First-principles data

* NiFeO2 in I4_1/amd, tetragonal: r²SCAN+U volume 9.7 Å³/atom
* NaTlPbO2 in C2/m: r²SCAN+rVV10 shear modulus 20 GPa, Young's modulus 50 GPa
* BaPa2O6 in Immm, orthorhombic: DFT (r2SCAN) energy of formation -3.71 eV/atom
* titanium(IV) oxide (TiO2) in Cm, monoclinic: DFT (r2SCAN) volume 11.3 Å³/atom; vs measured: TiO2 (P42/mnm): volume = 10.40 Å³/atom (diffraction)
* Ba3MnTe4Br in I4/mcm, tetragonal: DFT-PBE density 5.36 g/cm³, energy above competing phases 88 meV/atom, cohesive energy 3.64 eV/atom, states at Fermi level 0.61 per eV per atom
* lead bromoiodide (PbIBr) in Pnma, orthorhombic: DFT-PBE density 4.94 g/cm³, energy above competing phases 1 meV/atom, cohesive energy 2.68 eV/atom
* SrCaPb in F-43m: HSE06 with spin-orbit coupling spin splitting at the conduction edge in HSE06 1 meV, Rashba coefficient of the conduction edge in HSE06 0.10 eV Å, share of the conduction edge's spins on one axis in HSE06 50 %, overall share of the conduction edge's spins on one axis in HSE06 33 %
* Zr2CoAl3 in P6_3/mmc, hexagonal: DFT (r2SCAN) net moment 0.43 μB/atom
* PdIn in Pm-3m: DFT (r2SCAN) (remark: metallic, and in good metals electrons carry most of the heat) electronic thermal conductivity by Wiedemann Franz at 300 K 71.00 W/(m K), Debye mean of the sound speeds 2.02 km/s, highest sound speed in any direction 4.47 km/s, lowest sound speed in any direction 1.25 km/s, acoustic impedance of a polycrystal 43.6 MRayl, least lattice thermal conductivity at 300 K by Cahill's model 0.61 W/(m K)
* BaFe2Se4 in I4/m: DFT (r2SCAN) density 5.14 g/cm³, cohesive energy 4.09 eV/atom
* Li4BaTe3 in R-3m: DFT (r2SCAN) volume 28.5 Å³/atom
* SmMg4Rh5 in P4/mmm: DFT (r2SCAN) (remark: 4f moments left out) net moment 0.00 μB/atom
* barium disulfate (BaS2O7) in P-1, triclinic, gap: HSE06, wavelength: 589, thickness: 500: r²SCAN with independent particles and HSE06's gap, at 589 nm refractive index at 589 nm, if that lies below the direct gap 1.52, birefringence at 589 nm, if that lies below the direct gap 0.017
* Eu2MgPBr3 in P-3m1, trigonal: DFT-PBEsol energy to lift an f electron into the empty bands, in the Hubbard-I limit 2.2 eV
* PbF2 in P63/mmc: r²SCAN+rVV10 density 9.31 g/cm³, energy above competing phases 96 meV/atom, cohesive energy 4.09 eV/atom; vs measured: PbF2 (phase not stated): density = 8.24 g/cm³ (298 K), cohesive energy = 3.51 eV per atom (heats of formation)
* Cs5MnOS3 in P-1: DFT-PBE volume 37.5 Å³/atom